Crystal & Symmetry & Functional & Remark & Formation energy [eV atom⁻¹] & experiment \\
\hline
Ta$_3$Pb$_3$Se$_4$S$_2$ & P321, No. 150 & PET-OMat-S (machine-learned potential) & - & -0.73 & - \\
La$_2$Ni$_2$In intermetallic & P4/mbm, No. 127 & GGA-PBEsol & - & -0.44 & - \\
gallium telluride Ga$_2$Te$_3$ & Cc, No. 9 & GGA-PBE & - & -0.32 & Ga2Te3 (α, F-43m): formation enthalpy -239 kJ/mol, or -0.495 eV/atom \\
hafnium titanium oxide HfTiO$_4$ & I4$_1$md, No. 109 & MACE-MPA-0+D3(BJ) (machine-learned potential) & - & -3.47 & HfTiO4 (orthorhombic alpha-PbO2 type, disordered, Pbcn): formation enthalpy -2034 kJ/mol (powder, 298 K, oxide-melt solution calorimetry with tabulated oxide enthalpies) \\
W$_2$Se$_3$Te & P2$_1$/m, No. 11 & PET-MAD-S 1.6+D3(BJ) (machine-learned potential) & - & -0.47 & - \\
Cs2CdHgCl6 & Fm-3m & LDA & - & -1.55 & - \\
AuCu2 & P-3m1 & PBE+D3(BJ) & doubtful: it includes the strain energy of another functional's geometry & 0.07 & - \\
SrMgAlTaO$_6$ & F$\bar{4}$3m, No. 216 & GGA-PBE & - & -2.77 & - \\